Computed values

compound	space group	system	theory	average volume per atom [Å3/atom]	measured
Rh2LaAs2	P4/nmm	-	r2SCAN	18.6	-
Fe2CoNi	Pmmm	-1% uniaxial strain along [010]	PBEsol	10.9	-
Cs2LiInCl6	R-3m	+0.8% biaxial strain in the (0001) plane	r2SCAN	28.5	unstrained Cs2LiInCl6 (R-3m): volume 28.02 Å³/atom (diffraction)
Sn3Ge4Si3	Cm	-1% biaxial strain in the (001) plane	GFN1-xTB (tight binding)	25.2	-
ferroelectric LiNbO3	R3c	-	SevenNet-0+D3(BJ) (machine-learned potential)	10.8	volume 10.62 Å³/atom (293 K, diffraction)
Pt2Mo-type VNi2	Immm	-	PBEsol	11.0	volume 11.57 Å³/atom (diffraction)
Pb6SSe3Te2	Pm	-	PET-OMAD-S (machine-learned potential)	29.6	-
FeMo	Cmme	uniaxial [100] strain of +1%	EAM (force field)	13.9	-
Al2ScLaO6	I-42m	-	r2SCAN	10.2	-
Sc2GaN3	Immm	-	MACE-MPA-0 (machine-learned potential)	10.9	-
Ir2PtRuSi8	P2/m	at a pressure of 2.5 GPa	PET-OMAD-S (machine-learned potential)	15.0	-
AlGa4InSb6	Cm	+1.5% (001) biaxial strain	r2SCAN	30.6	-
Zn10CdCa	P6/mmm	uniaxial [11-20] strain of +3.6%	MACE-MPA-0 (machine-learned potential)	17.6	-
Ti6CN5	P2/m	uniaxial [010] strain of -3%	GFN1-xTB (tight binding)	9.2	-
TiSiO4	Pmma	-	rigid-ion Morse (force field)	20.0	-
Pb2RbCsCl6	P4/mmm	-	PET-MAD-S 1.6 (machine-learned potential)	36.3	-
AlMgSe2I	P2/m	-	PBE+D3(BJ)	26.7	-
AlIrRuTi	P4mm	-	PBEsol	13.8	-
BiSbSe3	Pnma	uniaxial [010] strain of -3%	PET-OMat-S+D3(BJ) (machine-learned potential)	26.5	-
YNi5	P6/mmm	-	PBEsol	13.0	volume 13.58 Å³/atom (diffraction)
In3Co	P42/mnm	-	LDA	19.4	volume 20.70 Å³/atom (diffraction)
Ti2CaBaO6	P4/mmm	+0.75% (001) biaxial strain	PET-MAD-S 1.6+D3(BJ) (machine-learned potential)	12.1	-
CuZn	P4mm	-	PBE+D3	12.4	CuZn (Pm-3m): volume 12.77 Å³/atom (diffraction)
Mg3La	Fm-3m	-	PBEsol	25.6	volume 26.29 Å³/atom (diffraction)
cubic ReO3	Pm-3m	uniaxial [001] strain of +2%	MACE-MPA-0 (machine-learned potential)	13.9	unstrained ReO3 (Pm-3m): volume 13.02 Å³/atom (diffraction)
VGaC2	P3m1	+2.4% (0001) biaxial strain	PET-MAD-S 1.6 (machine-learned potential)	12.2	-
TaAlO4	Cmc21	-	MACE-MPA-0 (machine-learned potential)	12.2	TaAlO4 (C2/m): volume 11.73 Å³/atom (diffraction)
MoNbCSi	Pmn21	-	SevenNet-0 (machine-learned potential)	13.4	-
Al2YLaO6	P4/mmm	uniaxial [001] strain of -0.8%	SevenNet-l3i5 (machine-learned potential)	10.6	-
Bi	C2/m	-	r2SCAN+D3(BJ)	32.8	Bi (R-3m): volume 35.07 Å³/atom (78 K, diffraction)
VTiNb2O8	Cmm2	-	PBEsol	10.9	-
AlGaTi6C2	P4/mmm	-	MACE-MPA-0 (machine-learned potential)	14.2	-